When Sc4PS4 (space group I4/m) is calculated with r²SCAN, the bulk modulus is 80 GPa.

When LiBa3Os2O9 (space group P63/mmc) is calculated with r²SCAN, the bulk modulus is 94 GPa.

We ran r²SCAN on MgIrCuGa (space group F-43m) and found that its bulk modulus is 151 GPa.

When Sc3AgAl3Si2 (space group P-62m) is calculated with r²SCAN, the bulk modulus is 103 GPa.

We ran r²SCAN+rVV10 on Rb5BrCl4 (space group C2/m) and found that its bulk modulus is 18 GPa.

When Sr2ScAu4Ga3 (space group P-4m2) is calculated with r²SCAN, the bulk modulus is 76 GPa.

When Co3SnB (space group Pm-3m) is calculated with r²SCAN, the bulk modulus is 188 GPa.

We ran r²SCAN on SmZnGa (space group P63/mmc) and found that its bulk modulus is 77 GPa.

We ran r²SCAN on Mg3Nb6O11 (space group P-3m1) and found that its bulk modulus is 197 GPa.

We ran r²SCAN on Y2CoPtAl4 (space group Amm2) and found that its bulk modulus is 100 GPa.

We ran r²SCAN+rVV10 on CdTe (space group P6422) and found that its bulk modulus is 48 GPa. Measurements on CdTe (F-43m) find a bulk modulus of 43.7 GPa.

When ScAu2Ga (space group P63/mmc) is calculated with r²SCAN, the bulk modulus is 124 GPa.

We ran r²SCAN on Fe2IrGa (space group P4/mmm) and found that its bulk modulus is 205 GPa.

We ran r²SCAN on LaPd3Rh4O12 (space group Im-3) and found that its bulk modulus is 238 GPa.

When Sr3CoScO6 (space group R-3c) is calculated with r²SCAN+U, the bulk modulus is 130 GPa.

We ran r²SCAN on Sr3MgSi2O8 (space group P-3m1) and found that its bulk modulus is 111 GPa.

We ran r²SCAN+rVV10 on Ga2S3 (space group I41md) and found that its bulk modulus is 35 GPa. Experiment gives Ga2S3 (Cc) a bulk modulus of 47 GPa (powder, high-pressure X-ray diffraction).

When CaMn2PN (space group Cmcm) is calculated with r²SCAN, the bulk modulus is 72 GPa.

We ran r²SCAN on Zr3Ni2PtZn3 (space group P-62m) and found that its bulk modulus is 148 GPa.

We ran r²SCAN on Ce2MgNi2 (space group P4/mbm) and found that its bulk modulus is 68 GPa.

We ran r²SCAN on ScRuP (space group P-62m) and found that its bulk modulus is 186 GPa.

We ran r²SCAN on SrRuAl11 (space group C2/m) and found that its bulk modulus is 88 GPa.

When TaNbO4 (space group I41md) is calculated with r²SCAN, the bulk modulus is 264 GPa.

We ran r²SCAN on MgIrPd2B (space group P4/mmm) and found that its bulk modulus is 180 GPa.